## orthorhombic TiHfGe2O8 (Imm2)
hybrid DFT (HSE06) results
cell length a: 6.383 Å
b-axis lattice constant: 6.485 Å
c-axis lattice parameter: 6.000 Å
D_calc: 6.681 g cm⁻³
mean NN distance: 1.899 Å
mean nearest-neighbour (NN) distance of germanium for a coordination number of 6: 1.913 Å

## tetragonal Mo3B2 (P4/mbm), molybdenum-site cobalt (CoMo) (12-fold site), 1 in 18
DFT (r2SCAN) results
cell length a: 5.978 Å
c-axis lattice parameter: 3.139 Å
mean distance between the dopant and its 12 nearest neighbours: 2.584 Å
per-atom volume change ΔV/V_0: -1.628 %

## YPtSi (Pnma), Hf substituting for Y, 1 in 8
DFT (r2SCAN) results
cell length a: 6.969 Å
b-axis lattice constant: 4.261 Å
c-axis lattice parameter: 7.408 Å
mean distance between the dopant and its 16 nearest neighbours: 3.165 Å
per-atom volume change ΔV/V_0: -1.546 %

## orthorhombic MgB2C2 (Pnnm)
hybrid DFT (HSE06) results
cell length a: 4.608 Å
b-axis lattice constant: 7.220 Å
c-axis lattice parameter: 2.759 Å

## cubic Pt7Sc (Fm-3m)
DFT (r2SCAN) results
cell length a: 7.922 Å

## PdPtSn (P21/m)
DFT (r2SCAN) results
cell length a: 4.076 Å
b-axis lattice constant: 3.907 Å
c-axis lattice parameter: 6.690 Å
D_calc: 13.25 g cm⁻³
mean NN distance: 2.670 Å
mean nearest-neighbour (NN) distance of palladium for a coordination number of 11: 2.932 Å

## α-CrSr2O4 (I4/mmm)
DFT (r2SCAN) results
cell length a: 3.786 Å
c-axis lattice parameter: 12.65 Å
D_calc: 5.335 g cm⁻³
mean NN distance: 2.091 Å
min. internuclear distance: 1.893 Å
experiment: a = 3.819, c = 12.505 Å (powder XRD)

## monoclinic HfS3 (P2_1/m), hafnium-site ruthenium (RuHf), 1 in 8
HSE06+D3 results
cell length a: 5.134 Å
b-axis lattice constant: 3.533 Å
c-axis lattice parameter: 9.100 Å
mean distance between the dopant and its 8 nearest neighbours: 2.527 Å
per-atom volume change ΔV/V_0: -0.618 %

## cubic AuMgCa4 (F-43m), magnesium-site indium (InMg), 1 in 4
DFT (r2SCAN) results
cell length a: 14.56 Å
mean distance between the dopant and its 12 nearest neighbours: 3.484 Å
per-atom volume change ΔV/V_0: -1.612 %

## wurtzite GaAs, gallium-site rhodium (RhGa), 1 in 24
hybrid DFT (HSE06) results
cell length a: 3.979 Å
c-axis lattice parameter: 6.657 Å
mean distance between the dopant and its 4 nearest neighbours: 2.384 Å
per-atom volume change ΔV/V_0: -0.427 %

## orthorhombic Hf2PbBaO6 (Pmm2), oxygen-site nitrogen (NO) (site 4 of 4), 8.33% N
DFT (r2SCAN) results
cell length a: 4.157 Å
b-axis lattice constant: 8.407 Å
c-axis lattice parameter: 4.148 Å
mean distance between the dopant and its 2 nearest neighbours: 2.162 Å
per-atom volume change ΔV/V_0: 1.308 %

## tetragonal Cs2TeCl4Br2 (I4/mmm)
hybrid DFT (HSE06) results
cell length a: 7.773 Å
c-axis lattice parameter: 10.77 Å
D_calc: 3.546 g cm⁻³
mean NN distance: 2.871 Å
min. internuclear distance: 2.544 Å